* GeBi₂Te₄ [R3̄m, No. 166], K_Bi, 1/8 substitution: DD-r2SCANH calculated widest gap near the Fermi level 0.931 eV, calculated gap between filled and empty levels 0.000 eV; vs measured: undoped GeBi2Te4 (R-3m): band gap 0.2 eV
* MgCd₃Sn₂O₆ (magnesium cadmium tin oxide) [Pm, No. 6], Ge_Sn (site 2 of 2), 1/8 substitution: r2SCAN+rVV10 calculated widest gap near the Fermi level 0.994 eV, calculated gap between filled and empty levels 0.994 eV
* ZnTa₂O₆ (zinc tantalum oxide) [P4₂/mnm, No. 136], Ru_Ta, 1/8 substitution: DD-RSH-CAM calculated widest gap near the Fermi level 3.656 eV, calculated gap between filled and empty levels 3.656 eV, net spin moment of the cell 3 μB, largest spin moment on one atom 2.023 μB; vs measured: undoped ZnTa2O6 (Pbcn): band gap 4.36 eV
* chalcopyrite AgAlS2 [I-42d], B substituting for Al, 1 in 10: DD-PBE0 calculated widest gap near the Fermi level 3.395 eV, calculated gap between filled and empty levels 3.395 eV; vs measured: undoped AgAlS2 (I-42d): band gap 3.19 eV (single crystal, 300 K, thermoreflectance)
* coesite (SiO₂) [C2/c, No. 15]: optPBE-vdW calculated widest gap near the Fermi level 5.661 eV, calculated gap between filled and empty levels 5.661 eV; vs measured: SiO2 (phase not stated): band gap 8.6 eV
* Ga₅Al₃As₈ (gallium aluminum arsenide) [P4̄m2, No. 115], Bi_As (next to 1 Al and 3 Ga), 1/32 substitution: HSE06 calculated widest gap near the Fermi level 1.677 eV, calculated gap between filled and empty levels 1.677 eV
* Ge6S3Se2Te [Cm]: AM05 calculated widest gap near the Fermi level 0.237 eV, calculated gap between filled and empty levels 0.237 eV
* Bi₂OS₂ [Cmc2₁, No. 36], Sn_Bi (3-fold site), 1/12 substitution: DD-RSH-CAM calculated widest gap near the Fermi level 0.583 eV, calculated gap between filled and empty levels 0.580 eV, net spin moment of the cell 1 μB, largest spin moment on one atom 0.133 μB; vs measured: undoped Bi2OS2 (tetragonal layered, CeOBiS2 type, P4/nmm): band gap 0.99 eV (powder, diffuse reflectance)
* velikite (Cu₂HgSnS₄), Cd_Hg, 1/4 substitution: HSE06 calculated widest gap near the Fermi level 0.815 eV, calculated gap between filled and empty levels 0.815 eV; vs measured: undoped Cu2HgSnS4 (I-42m): band gap 0.83 eV (powder, UV/Vis/NIR diffuse reflectance)
* TiSn₂Pt₂Se₁₀ (titanium tin platinum selenide), V_Se× (next to 1 Pt and 2 Sn) in a sheet, periodic cell with 30 atoms: PBEsol calculated widest gap near the Fermi level 0.364 eV, calculated gap between filled and empty levels 0.000 eV
* Hf₃Zr₂S₂Se₈, nanosheet: r2SCAN calculated widest gap near the Fermi level 1.001 eV, calculated gap between filled and empty levels 1.001 eV
* tetragonal CaWO₄, Sn_Ca, 1/8 substitution: HSE06 calculated widest gap near the Fermi level 4.171 eV, calculated gap between filled and empty levels 4.171 eV
* K₂P₂O₅F₂ [C2/c, No. 15]: HSE06 calculated widest gap near the Fermi level 7.093 eV, calculated gap between filled and empty levels 7.093 eV
* Sr₂ZrSnO₆ (strontium zirconium tin oxide) [C2/m, No. 12]: r2SCAN+D3(BJ)-ATM calculated widest gap near the Fermi level 4.715 eV, calculated gap between filled and empty levels 4.715 eV
* ScAuOSe [P2₁, No. 4], V_O× (site 1 of 2), periodic cell with 32 atoms: PBEsol calculated widest gap near the Fermi level 0.687 eV, calculated gap between filled and empty levels 0.560 eV
* In2Al5P2As5 [Cm], neutral Al vacancy (site 1 of 5), 42-atom cell: HSE06 calculated widest gap near the Fermi level 1.410 eV, calculated gap between filled and empty levels 0.000 eV